Calculated properties

CaTi(BO3)2 (R-3) | r2SCAN+U+rVV10 | a-axis lattice thermal conductivity κ_lat at 300 K (r2SCAN+U, phonon BTE) 11.41 W/m-K | r2SCAN+U phonon thermal conductivity in the b direction at 300 K from the Boltzmann transport equation 11.41 W/m-K | κ_ph ∥ c (300 K, BTE, r2SCAN with Hubbard U) 6.91 W/m-K | 4-phonon to total scattering rate ratio τ_4ph⁻¹/τ_tot⁻¹ for heat-carrying modes (phonon BTE, r2SCAN+U, 300 K) 4.7 % | MFP above which phonons contribute half of κ_L at 300 K from the Boltzmann transport equation with r²SCAN+U 24.2 nm | average κ_L at 300 K without isotope scattering (r2SCAN+U, phonon BTE) 10.05 W/m-K
tetragonal AgCdGaTe3 (I-42d, tetragonal) | r²SCAN | r2SCAN-calculated ε_inf 9.09
cubic BaBi3 (Pm-3m, cubic) | G₀W₀@r2SCAN | band narrowing at E_F from r2SCAN to G0W0 2 % | occupied bandwidth from G₀W₀ on top of r²SCAN 4.73 eV | quasiparticle renormalization factor Z at E_F from G₀W₀ on top of r²SCAN 0.753
cubic HfZn (Pm-3m, cubic) | Ziman's formula (on r2SCAN's electron-phonon coupling, with PBEsol's spin-orbit correction) | temperature coefficient of the phonon-limited resistivity at 300 K (r2SCAN, with any spin-orbit correction) 0.348 % per K
triclinic K2SnS3 (P-1, triclinic) | r²SCAN | bulk modulus 17 GPa
tetragonal Hg2SnSiAs4 (I-4, tetragonal) | r2SCANh | volume per atom 26.0 Å³/atom
monoclinic HfZr2C2 (C2/m, monoclinic), (001) slab | r²SCAN | specific surface energy 2.44 J/m2
monoclinic SnNbO4 (Cm, monoclinic) | HSEsol | high-frequency dielectric constant 5.31 | frequency of the lowest Γ-point optical mode 72 cm-1 | maximum phonon frequency ω_max at Γ (with NAC) 902 cm-1
orthorhombic SrB2O4 (Pbcn, orthorhombic) | HSE | theoretical direct gap E_g^dir 7.04 eV | theoretical E_gap with SO coupling 6.94 eV
chalcopyrite CuAlTe2 | phonons at Γ and the response to a field (r2SCAN) | total (electronic + ionic) dielectric constant passed to AMSET 10.1 | effective polar phonon energy 35 meV
monoclinic Ba2Ag2Sn (C2/c, monoclinic) | r2SCAN+rVV10 | magnetic moment per atom 0.00 μB/atom
ε-Ag2V4O11 | HSE | theoretical energy band gap 1.81 eV; vs lab value: Ag2V4O11 (C2/m): band gap 2.1 eV (nanostructure, UV-vis absorption)
antiperovskite Mn3ZnN (Pm-3m, cubic) | r²SCAN | G-modulus 77 GPa | elastic modulus 193 GPa
tetragonal Ba3HfNb4O15 (P4bm, tetragonal) | r2SCANh | formation enthalpy -3.23 eV/atom
tetragonal Mg2CdZnS4 (I-42m, tetragonal) | r2SCAN+rVV10 | lattice thermal conductivity along the most conductive direction at 300 K (BTE, r2SCAN) 10.48 W/m-K
orthorhombic La3OsSi2 (Pnma, orthorhombic) | r²SCAN | magnetic moment per atom 0.00 μB/atom